DFT results

When TiNbGa2 in Pmmm (-2.25% biaxial strain in the (001) plane, other dimensions held) is calculated with LDA, the calculated energy gap is 0.00 eV. When hexagonal BN (+1.6% uniaxial strain parallel to [11-20]) is calculated with GW (G0W0@PBE), the calculated energy gap is 4.79 eV. In experiments on unstrained BN (h-BN, P63/mmc), the band gap is 6.1 eV. We ran GW (G0W0@PBE) on 2H-SnS<sub>2</sub> in P-3m1, no. 164 (+1% biaxial strain in (0001), no Poisson relaxation) and found that its calculated energy gap is 2.00 eV. As measured, unstrained SnS2 (hexagonal, P-3m1) has a band gap of 2.3 eV. When a nanosheet of W<sub>2</sub>SeTe<sub>3</sub> is calculated with r2SCAN, the calculated energy gap is 1.21 eV. We ran HSEsol on Sc<sub>2</sub>Ge<sub>2</sub>Te<sub>5</sub> in P-3m1, no. 164 (-1.2% uniaxial strain parallel to [11-20]) and found that its calculated energy gap is 0.93 eV. When wurtzite SiGe is calculated with GW (G0W0@PBE), the calculated energy gap is 0.90 eV. In the lab, Si0.5Ge0.5 (alloy, amorphous) shows an optical gap of 1.43 eV (film, hydrogenated a-Si,Ge:H, about 50 at.% Ge, magnetron sputtered, Tauc plot). When In<sub>4</sub>ScAlAs<sub>5</sub>N in P3m1, no. 156 is calculated with HSE06, the calculated energy gap is 0.21 eV. When Ta<sub>2</sub>O<sub>5</sub> in Cm, no. 8 (+3% [010]/[001] shear strain) is calculated with LAK, the calculated energy gap is 3.71 eV. In the lab, unstrained Ta2O5 (phase not stated) shows a band gap of 4.0 eV (approximate). When MnZnTe2 in P-4m2 is calculated with PBEsol, the calculated energy gap is 1.08 eV. In experiments on MnZnTe2 (alloy, F-43m), the optical gap is 2.0 eV (UV-vis-NIR absorption edge). We ran rev-vdW-DF2 on PdSeS in Pca2<sub>1</sub>, no. 29 (+3% biaxial strain in (010), no Poisson relaxation) and found that its calculated energy gap is 0.00 eV. As measured, unstrained PdSeS (alloy, Pbca) has a band gap of 0.65 eV. We ran r2SCAN on Zr2AlC MAX phase in P63/mmc (+1% uniaxial strain along [0001], other dimensions held) and found that its calculated energy gap is 0.00 eV. We ran PBE0 on GaAl<sub>3</sub>Sb<sub>2</sub>As<sub>2</sub> in Amm2, no. 38 and found that its calculated energy gap is 1.75 eV.